## rhombohedral Cd₅S₃Se₂ (R3m, no. 160), +1% biaxial strain in the (0001) plane
DFT (LDA) results
average electron effective mass: 0.06 mₑ

## rhombohedral Bi2Se3 (R-3m), +0.8% biaxial strain in the (0001) plane
PBEsol+D3(BJ) results
volume per atom: 26.8 Å^3/atom
expt.: unstrained Bi2Se3 (R-3m): volume = 28.38 Å³/atom (diffraction)

## cubic Rh₄Ti₃Al (Im-3m, no. 229), on the lattice of Ni4Ti3Al
DFT (PBEsol) results
theoretical bandgap energy: 0.00 eV

## monoclinic GaAl₃ (C2/m, no. 12), -1.5% biaxial strain in the (001) plane
DFT (PBE) results
N(E) within ~0.2 eV of EF: 0.402 states/eV per atom
energy difference ΔE with respect to the unstrained lattice: 1.535 meV per atom
avg. in-plane stress (+ = tension): -0.860 GPa

## monoclinic ScGa₂AlSe₆ (Cm, no. 8), at 3 GPa
PET-OMAD-S (machine-learned potential) results
volume per atom: 21.9 Å^3/atom

## trigonal Mo₂Se₃Te (P3m1, no. 156), P3m1 order with 24% unlike pairs
PBE+D3(BJ) results
unit-cell parameter a: 3.331 angstrom
c lattice constant: 12.96 angstrom
crystal density: 7.416 g/cm3
⟨dNN⟩: 2.562 angstrom

## rhombohedral CdZnSe₂ (R3m, no. 160)
PBE0@PBE results
theoretical bandgap energy: 2.28 eV
expt.: CdZnSe2 (alloy, F-43m): band gap = 2.1 eV (experimental value quoted from Adachi's 2009 compilation)

## orthorhombic ScB₇N₈ (Imm2, no. 44)
DFT (LDA) results
theoretical bandgap energy: 0.00 eV

## rhombohedral Tl₃SbS₃ (R3m, no. 160), +2.25% shear strain between [0001] and [1-100]
SevenNet-0 (machine-learned potential) results
energy difference ΔE with respect to the unstrained lattice: 0.098 meV per atom
τ: 0.050 GPa

## tetragonal HfZrSi₂O₈ (I-4m2, no. 119), -2.4% uniaxial strain along [100], other dimensions held
HSE06@PBE results
theoretical bandgap energy: 7.11 eV

## monoclinic Y₂TaAsO₈ (Cm, no. 8), -2% biaxial strain in the (100) plane
DFT (PBE) results
average electron effective mass: 1.64 mₑ

## AlScGa6N8 (C2/m)
PET-OMat-S (machine-learned potential) results
bulk modulus K: 205 GPa